Calculated properties

ε-Au3In, at 6 GPa by r²SCAN => cell volume per atom 18 Å³ per atom; vs measured: Au3In (Pmmn) at ambient pressure: volume = 17.98 Å³/atom (diffraction)
Cd3Hg5S6Se2 (space group P3m1) by HSE => cell volume per atom 27 Å³ per atom
TaVIr6Al4 (space group I4/mmm) by HSE => cell volume per atom 14 Å³ per atom
BaSrAgBi (space group F-43m) by HSE => cell volume per atom 35 Å³ per atom
Ga (elemental gallium) (space group R-3m) by r2SCAN+SOC => cell volume per atom 22 Å³ per atom; vs measured: Ga (Cmcm): volume = 18.63 Å³/atom (220 K, diffraction)
Mg6SO3Se2 (space group P1), +2% biaxial strain in the (100) plane by GGA-PBEsol => cell volume per atom 18 Å³ per atom
Sc4SnO2Se (space group P-6m2) by MACE-MPA-0 (machine-learned potential) => cell volume per atom 16 Å³ per atom
Cu2CdHfSe2Te2 (space group Fmm2) by HSE => cell volume per atom 28 Å³ per atom
ordered Cs0.5Rb0.5Te (space group Pmc21) by PET-OMAD-S+D3(BJ) (machine-learned potential) => cell volume per atom 37 Å³ per atom
CuBS2 (space group I-42d), +3% biaxial strain in the (110) plane by MS-PBEl => cell volume per atom 15 Å³ per atom
Ti6PtAg (space group Pm-3) by r²SCAN => cell volume per atom 16 Å³ per atom
ordered Ge0.25Si0.75 (space group P2/m) by PET-OMat-S (machine-learned potential) => cell volume per atom 21 Å³ per atom
GeTe (germanium(II) telluride) (space group P63/mmc) by r²SCAN => cell volume per atom 27 Å³ per atom; vs measured: GeTe (Fm-3m): volume = 27.16 Å³/atom (diffraction)
Cs2KMoF6 (space group Fm-3m) by revTPSS => cell volume per atom 20 Å³ per atom
Ta6CN2 (space group P-31m) by r2SCAN+SOC => cell volume per atom 13 Å³ per atom
MgTiCuZn (space group F-43m), at 5 GPa by LDA => cell volume per atom 14 Å³ per atom
K2NaRbAg2Bi2 (space group Pm) by PET-OMat-S (machine-learned potential) => cell volume per atom 36 Å³ per atom
Ba3GeSn2O9 (space group P-3m1) by r²SCAN => cell volume per atom 13 Å³ per atom
MgIr3 (space group Imm2), at 12 GPa by SCAN => cell volume per atom 13 Å³ per atom
BaLuO6I (space group P312) by r2SCAN+D4 => cell volume per atom 16 Å³ per atom
Mg2Be4SeS5 (space group P1) by GGA-PBEsol => cell volume per atom 17 Å³ per atom
MoSeTe (space group R3m), -1.5% biaxial strain in the (0001) plane by rev-vdW-DF2 => cell volume per atom 22 Å³ per atom
CuGa3Bi2Se2 (space group P-4m2) by LDA => cell volume per atom 26 Å³ per atom
PtCu2In (space group I-4m2) by HSE => cell volume per atom 15 Å³ per atom